First-principles data

Q: What does PET-MAD-S 1.6 (machine-learned potential) give for BaMg2ZnGa in I4mm?
A: The G<sub>Hill</sub> is 14.34 GPa, the E<sub>VRH</sub> is 37.58 GPa, the elastic tensor component C<sub>11</sub> is 50.07 GPa, the elastic tensor component C<sub>12</sub> is 19.91 GPa, the elastic tensor component C<sub>13</sub> is 30.04 GPa and the elastic tensor component C<sub>33</sub> is 37.84 GPa.

Q: What does r²SCAN+SOC give for tetragonal TaMo<sub>4</sub> in I4/m, No. 87?
A: The volume is 16.0 Å³ per atom.

Task: estimate the HSE06 hybrid DFT result for alpha-GeTe (under uniaxial strain of +1% in the [1-100] direction, other dimensions fixed).
Answer: calculated E<sub>gap</sub> 0.71 eV
Experimentally, unstrained GeTe (distorted rock salt, R3m) has a band gap of 0.6 eV.

Task: estimate the DFT (PBEsol) result for tetragonal HfTiMoCo in P4mm, No. 99.
Answer: frequency of the lowest Γ-point optical mode (negative values denote imaginary frequencies) 106.6 1/cm

Task: estimate the DFT (PBEsol) result for trigonal InGa<sub>5</sub>P<sub>3</sub>Sb<sub>3</sub> in P3m1, No. 156.
Answer: volume 25.1 Å³ per atom

Q: What does DFT (PBEsol) give for trigonal LiRuF<sub>6</sub> in P312, No. 149 (ε<sub>biax</sub> = +2.4% in the (0001) plane)?
A: The highest spin magnetic moment among all atomic sites is 1.717 Bohr magnetons, the energy relative to the unstrained structure is 2.212 meV/atom and the ⟨σ<sub>∥</sub>⟩ (tension positive) is 1.153 GPa.

Task: estimate the DFT (PBEsol) result for rhombohedral Mg<sub>2</sub>NiAg<sub>3</sub> in R-3m, No. 166 (with the lattice vectors of Mg<sub>2</sub>NiCu<sub>3</sub>) (remark: without LO-TO splitting).
Answer: highest Γ-point phonon frequency 466 1/cm

Task: estimate the DFT (PBEsol) result for KHO in Cmc21.
Answer: static ε<sub>r</sub> 8.6

Q: What does DFT (PBEsol) give for Hf4CoP in I422 (remark: doubtful)?
A: The phonon resistivity ρ<sub>ph</sub> perpendicular to c at T = 300 K is 156.9 μΩ cm, the e-ph resistivity at 300 K (I ∥ c) is 117.1 μΩ cm, the electron-phonon coupling parameter is 0.913 and the mean free path of electrons at 300 K is 1.405 nm.

Q: What does DFT (PBEsol) give for trigonal B<sub>2</sub>Al<sub>4</sub>N<sub>5</sub>As in P3m1, No. 156?
A: The volume is 10.5 Å³ per atom.

Q: What does PBEsol+SOC give for tetragonal Zr<sub>4</sub>FePd in P4/mmm, No. 123?
A: The total magnetic moment per atom is 0.14 μB/atom.

Task: estimate the HSE06 hybrid DFT result for Ag2CuSn in Pmmm (remark: doubtful: it relaxed to a cell whose proportions differ from the given one's by over 8%).
Answer: frequency of the lowest Γ-point optical mode (negative values denote imaginary frequencies) 56.95 1/cm